At the DFT-PBEsol level, monoclinic Li2Al2TeSe3 in C2 shows a speed of sound (longitudinal, polycrystalline) of 3.951 km/s, a shear sound speed (polycrystalline) of 2.073 km/s and a Θ_D (elastic) of 238.0 K.

At the rSCAN level, orthorhombic NbAu2 in Cmcm shows a mean density of states in a window of roughly ±0.2 eV centred on E_F of 0.480 states/eV per atom.

At the AM05 level, rhombohedral K2CdGeCl6 in R3 shows a formation energy of -1.31 eV atom⁻¹.

At the DFT-PBEsol level, trigonal LaGa3Al2 in P-3m1 (remark: doubtful) shows an in-plane Drude plasma frequency of 5.565 eV and a product of resistivity and electron mean free path, averaged over directions of 18.83 10⁻¹⁶ Ω m².

According to DFT-r2SCAN, tetragonal RuRh2Pt in I-4m2 (uniaxial strain ∥ [001]: +0.5%) has a mean density of states in a window of roughly ±0.2 eV centred on E_F of 1.166 states/eV per atom, a Fermi velocity averaged over the Fermi surface of 4.619 10⁵ m/s, an E_strain of 0.320 meV/atom and a uniaxial stress σ (positive in tension) of 1.620 GPa.

According to PET-OMat-S (machine-learned potential), zinc-blende GaSb in F-43m (remark: without LO-TO splitting) has a highest-frequency Γ mode without LO–TO splitting of 212 cm-1. As measured, GaSb (F-43m) has a highest zone-centre phonon of 226 cm⁻¹ (by Raman scattering, on a bulk sample).

According to PBEsol+DMFT, LaTiC in Pmmn (on the lattice of LaScC) has a maximum dynamically screened moment of a d shell in the paramagnetic state of 0.152 μ_B, a largest equal-time local magnetic moment of any d shell of 1.541 μ_B and a mass enhancement factor of 1.082.

At the DFT-HSE06 level, Ba2Ga4Se3STe4 in Pm (remark: doubtful: it includes the strain energy of another functional's geometry) shows a ΔE_mix vs. Cccm BaGa2Se2Te2 and Cccm BaGa2S2Te2 of 0.065 meV/atom.

According to MACE-MPA-0 (machine-learned potential), ScHfIrAg in F-43m has a min. optical phonon freq. at Γ (imag. as negative) of 56.14 cm-1.

At the DFT (LDA) level, trigonal Al3PAsSb in P3m1 shows a shear sound speed (polycrystalline) of 3.236 km/s and a Θ_D (elastic) of 374.7 K.

At the SCAN level, KIrS2 in R3m shows an electron effective mass of 0.43 mₑ.

According to mBEEF, monoclinic Hg3Ga3SbAs2Te3 in Cm (remark: doubtful: it includes the strain energy of another functional's geometry) has a ΔE_mix vs. R3m HgGaSbTe and R3m HgGaAsTe of 0.294 meV/atom.

According to DFT-r2SCAN, tetragonal Ga5P4Sb in I-4m2 (cell parameters taken from In5P4Sb) (remark: without LO-TO splitting) has a highest-frequency Γ mode without LO–TO splitting of 290 cm-1.

At the DFT-r2SCAN level, orthorhombic Ca2RhCuGa in Imm2 shows a V/N of 20.5 Å3/atom.

According to SCAN+rVV10, YSbO3 in R3m has a V/N of 17.4 Å3/atom.

According to DFT-HSE06, tetragonal Fe4ZrSi3 in P4/mmm has a G_VRH of 155.2 GPa, a Young's modulus E in the Hill approximation of 386.7 GPa, an elastic stiffness constant C11 of 457.1 GPa, an elastic stiffness constant C12 of 163.2 GPa, an elastic stiffness constant C13 of 139.4 GPa and an elastic stiffness constant C33 of 487.8 GPa.

At the r2SCAN+SOC level, tetragonal MgY2ScC in P4/mmm shows a formation energy of -0.38 eV atom⁻¹.

According to PET-OMAD-S (machine-learned potential), alpha-NiS in P63/mmc has a bulk modulus B of 145 GPa. Experimentally, it has a bulk modulus of 156 GPa (NiAs type, diamond-anvil powder XRD).

According to DFT-PBEsol, rhombohedral CuGePS in R3m has a V/N of 18.4 Å3/atom.

According to PET-OMat-S (machine-learned potential), orthorhombic La2NiZn in Amm2 has a V/N of 25.5 Å3/atom.

At the BLYP level, tetragonal Mg4PtCu in I422 shows a V/N of 18.9 Å3/atom.

At the optB86b-vdW level, tetragonal SrRuGa in P4/nmm shows a mean density of states in a window of roughly ±0.2 eV centred on E_F of 0.714 states/eV per atom.

At the DFT (LDA) level, PtAl in P3m1 (remark: doubtful: it includes the strain energy of another functional's geometry) shows a formation energy of -0.57 eV atom⁻¹. In the lab, PtAl (P213) shows a formation enthalpy of -199.9 kJ/mol, or -1.036 eV/atom (quoted from the de Boer and Pretorius compilations).

According to AM05, cubic Pt6AuAs in Fm-3m has a calculated band gap E_g of 0.00 eV.

According to DFT-r2SCAN, Ag5Sn in P2/m has a mean density of states in a window of roughly ±0.4 eV centred on E_F of 0.287 states/eV per atom.

According to DFT-HSE06, trigonal CoBi2O6 in P-31m (uniaxial strain ∥ [0001]: +1.6%) has a maximum spin magnetic moment on a single atom of 2.761 μ_B.

At the PET-MAD-S 1.6 (machine-learned potential) level, cinnabar CdTe (+1.2% (10-10) biaxial strain) shows a min. optical phonon freq. at Γ (imag. as negative) of 27.44 cm-1.

At the DFT-r2SCAN level, rhombohedral In7P2As3Sb2 in R3m (uniaxial strain ∥ [1-100]: -0.75%) shows a mean transverse strain ε_trans of 0.235 %.

At the r2SCAN+SOC level, orthorhombic RhPt3B4 in C222 (remark: doubtful: it includes the strain energy of another functional's geometry) shows a ΔE_mix vs. I4/mmm PtB and I4/mmm RhB of -24.26 meV/atom.

At the DFT-HSE06 level, monoclinic Si2SnGe in Cc (+2% strain along the [001] axis, no transverse cell relaxation) shows a calculated min. direct gap of 1.061 eV, an E_strain of 4.401 meV/atom and a uniaxial stress σ (positive in tension) of 2.904 GPa.

According to DFT-PBEsol, tetragonal Au2AgIn2Sn in P-4m2 (-0.75% (001) biaxial strain) has a V/N of 22.6 Å3/atom.

According to AK13, rhombohedral BaPbTe2 in R3m has a hole effective mass (harmonic mean over directions) of 0.808 mₑ.